RuCoAl<sub>2</sub> [P2<sub>1</sub>, monoclinic], -1.5% biaxial strain in the (100) plane by PET-OMAD-S (machine-learned potential) → atomic volume 12.5 A^3/atom
Ni<sub>3</sub>Al<sub>4</sub> [C2/m, monoclinic], -0.5% uniaxial strain along [010] by GGA-PBEsol → atomic volume 14.0 A^3/atom
WMoB<sub>4</sub> [P-3m1, trigonal], +2.4% biaxial strain in the (0001) plane by GGA-PBEsol → atomic volume 9.4 A^3/atom
Cr4GaSiC2 [P-6m2] by PET-OMat-S (machine-learned potential) → atomic volume 10.9 A^3/atom
Mg<sub>3</sub>ZnCd<sub>2</sub>S<sub>3</sub>Se<sub>3</sub> [Cm, monoclinic], +1.5% uniaxial strain along [010] by r²SCAN → atomic volume 24.7 A^3/atom
CsCl-type MgPd by SCAN → atomic volume 15.3 A^3/atom [experiment: volume = 15.78 Å³/atom (diffraction)]
Al<sub>4</sub>PNS<sub>3</sub> [P-6m2, hexagonal] by r²SCAN → atomic volume 16.8 A^3/atom
LiZn<sub>2</sub>O<sub>3</sub> [C2/c, monoclinic], -1.6% uniaxial strain along [010] by r²SCAN → atomic volume 9.1 A^3/atom
ScYAl2O6 [P4/mmm] by SevenNet-l3i5 (machine-learned potential) → atomic volume 10.0 A^3/atom
Ta<sub>2</sub>VMoP<sub>4</sub> [Pm, monoclinic], -1% uniaxial strain along [010] by GGA-PBE → atomic volume 15.1 A^3/atom
SrSb<sub>2</sub>Fe<sub>2</sub>O<sub>7</sub> [R32, rhombohedral] by PBE+U → atomic volume 18.0 A^3/atom
SiGe<sub>2</sub>N<sub>4</sub> [P2<sub>1</sub>/m, monoclinic], +0.5% biaxial strain in the (001) plane by r²SCAN → atomic volume 11.7 A^3/atom
CoCu<sub>3</sub> [Pmmm, orthorhombic], +1% biaxial strain in the (001) plane by SevenNet-l3i5 (machine-learned potential) → atomic volume 11.7 A^3/atom
tantalum monophosphide (TaP) [P-6m2, hexagonal], -2.25% biaxial strain in the (11-20) plane by r²SCAN → atomic volume 15.4 A^3/atom
Sb<sub>4</sub>Ga<sub>4</sub>P<sub>5</sub>As<sub>3</sub> [Cm, monoclinic] by GGA-PBE → atomic volume 25.4 A^3/atom
SnSi2Ge3 [P3m1], at 1 GPa by PET-MAD-S 1.6 (machine-learned potential) → atomic volume 23.4 A^3/atom
GeC<sub>3</sub> [P-6m2, hexagonal] by PET-OMat-S+D3(BJ) (machine-learned potential) → atomic volume 12.7 A^3/atom
SrCaSn2O6 [Fm-3m] by GGA-PBEsol → atomic volume 13.1 A^3/atom
BST 50/50 (BaSrTi<sub>2</sub>O<sub>6</sub>) [Cm, monoclinic], -3% biaxial strain in the (001) plane by rigid-ion Morse (force field) (remark: doubtful) → atomic volume 12.1 A^3/atom
Rb<sub>4</sub>GaTaF<sub>12</sub> [P-3m1, trigonal] by GGA-PBEsol → atomic volume 17.7 A^3/atom
Hf<sub>3</sub>Si<sub>3</sub>N<sub>8</sub> [P-6, hexagonal] by MACE-MPA-0 (machine-learned potential) → atomic volume 13.4 A^3/atom
Fe<sub>6</sub>PtNi [P-6m2, hexagonal] by EAM (force field) → atomic volume 11.6 A^3/atom
LiNiO<sub>6</sub>Cl [P312, trigonal], +1% biaxial strain in the (11-20) plane by GGA-PBE → atomic volume 10.1 A^3/atom
AlGa2N3 [Cmc21], +3.6% uniaxial strain along [010] by GGA-PBEsol → atomic volume 11.3 A^3/atom